{"formula": "Sc4AlN5", "sg": "I4/mmm", "case": "at 2.5 GPa", "xc": "DFT-HSE06", "calculated smallest direct gap [eV]": 1.083}
{"formula": "trigonal AlScB2N4", "sg": "P3m1", "xc": "DFT-PBEsol", "volumetric mass density [g/cc]": 3.484, "mean nearest-neighbour (NN) spacing [Å]": 1.695, "unit cell dimension a [Å]": 2.893, "c-axis length [Å]": 19.67, "average nearest-neighbor distance at the 4-coordinate Sc site [Å]": 1.990}
{"formula": "AuCu3-type Sn3Y", "sg": "Pm-3m", "xc": "DFT-PBEsol", "remark": "doubtful", "density of states N(E) averaged over approximately E_F ± 0.2 eV [states/eV per atom]": 0.511, "Fermi velocity averaged over the Fermi surface [10⁵ m/s]": 6.857}
{"formula": "cubic TiGe", "sg": "F-43m", "case": "under 4 GPa pressure", "xc": "SCAN", "calculated smallest direct gap [eV]": 0.261}
{"formula": "MgPb5Se3Te3", "sg": "P3m1", "xc": "PET-OMat-S (machine-learned potential)", "remark": "without LO-TO splitting", "top zone-centre optical mode [cm-1]": 244}
{"formula": "orthorhombic WHfK2F12", "sg": "Cmmm", "xc": "PET-MAD-S 1.6 (machine-learned potential)", "remark": "without LO-TO splitting", "top zone-centre optical mode [cm-1]": 775}
{"formula": "tetragonal perovskite barium titanate", "case": "under uniaxial strain of -0.5% in the [001] direction", "xc": "TPSS", "effective mass of electrons [m_0]": 0.66, "lab value": "unstrained BaTiO3 (P4mm): electron mass 6.5 m_e"}
{"formula": "β-silicon carbide", "case": "under uniaxial strain of -1% in the [001] direction", "xc": "PET-OMAD-S (machine-learned potential)", "mean atomic volume [Å3/atom]": 10.3, "lab value": "unstrained SiC (F-43m): volume 10.35 Å³/atom (diffraction)"}
{"formula": "B2 ZnAu", "case": "under 4 GPa pressure", "xc": "DFT-PBEsol", "density of states N(E) averaged over approximately E_F ± 0.2 eV [states/eV per atom]": 0.228, "Fermi velocity averaged over the Fermi surface [10⁵ m/s]": 14.85, "temperature of fusion (T_fus) [K]": 991.7, "lab value": "ZnAu (β, CsCl type, Pm-3m) at ambient pressure: melting point 751 °C"}
{"formula": "monoclinic CuCo", "sg": "P2/m", "xc": "DFT (LDA)", "magnetic moment per atom [μB/atom]": 0.75}
{"formula": "hexagonal CoTa", "sg": "P-6m2", "xc": "r2SCAN+rVV10", "density of states N(E) averaged over approximately E_F ± 0.2 eV [states/eV per atom]": 0.927, "Fermi velocity averaged over the Fermi surface [10⁵ m/s]": 3.198, "spin polarization near E_F [%]": -25.91, "maximum local spin moment [μB]": 1.291}
{"formula": "HfZrS2Se2", "sg": "P3m1", "case": "-1.2% biaxial strain in the (0001) plane", "xc": "PBE+D3(BJ)", "remark": "doubtful: the gap is so narrow that the bands may be inverted", "effective mass of electrons [m_0]": 0.43}